{"compound": "Ga2NAs", "space_group": "P3m1, No. 156", "method": "PBEsol", "ρab (phonon-limited, 300 K) [μΩ-cm]": 34.78, "ρc (phonon-limited, 300 K) [μΩ-cm]": 63.17, "electron-phonon coupling strength λ": 0.273, "conduction-electron mean free path at room temperature [nm]": 11.96}
{"compound": "MoGeSi", "space_group": "Cmmm, No. 65", "method": "HISS+SOC", "V/N [A^3/atom]": 14}
{"compound": "ScB4N5", "space_group": "I-4m2", "method": "SevenNet-l3i5 (machine-learned potential)", "V/N [A^3/atom]": 7}
{"compound": "B1 CdS", "system": "uniaxially strained by +1% along [110], zero transverse strain", "method": "HSE06", "calculated band gap [eV]": 1.2, "experiment": "unstrained CdS (phase not stated): band gap 2.42 eV (direct, bulk)"}
{"compound": "W2V3C5", "space_group": "P-6m2, No. 187", "method": "PBEsol", "electrical resistivity at 300 K [μΩ-cm]": 56}
{"compound": "LiBiOSe", "space_group": "P4/nmm, No. 129", "method": "MS1", "calculated band gap [eV]": 1.5}
{"compound": "vacancy-ordered double perovskite Rb2WCl6", "space_group": "Fm-3m", "method": "PET-OMAD-S (machine-learned potential)", "V/N [A^3/atom]": 27, "experiment": "volume 27.42 Å³/atom (293 K, diffraction)"}
{"compound": "Li2Al2SSe3", "space_group": "C2", "method": "DSH", "calculated minimum vertical band gap [eV]": 4.875}
{"compound": "InGaAl2Sb3As", "space_group": "Cm", "method": "r²SCAN", "crystallographic density Dx [g/cm³]": 4.863, "average nearest-neighbor distance ⟨dNN⟩ [Å]": 2.597, "unit-cell edge length a [Å]": 14.37, "b [Å]": 4.344, "unit-cell parameter c [Å]": 7.543, "lattice angle β of the conventional cell [deg]": 100.1}
{"compound": "Sc2AsSe", "space_group": "Pmmn", "method": "PET-OMAD-S (machine-learned potential)", "modulus of rigidity (Hill average) [GPa]": 52.19, "Young's modulus E in the Hill approximation [GPa]": 130.0, "Poisson's ratio (Voigt–Reuss–Hill average)": 0.246, "polycrystalline longitudinal sound velocity [km s⁻¹]": 5.495, "vt (polycrystal) [km s⁻¹]": 3.191, "Debye temperature from elastic constants [K]": 390.0}
{"compound": "TiV2Mo9", "space_group": "Immm, No. 71", "method": "LDA", "calculated band gap [eV]": 0.0}
{"compound": "MgHg2Zn3S6", "space_group": "P3m1, No. 156", "method": "HSE06", "formation energy [eV per atom]": -0.8}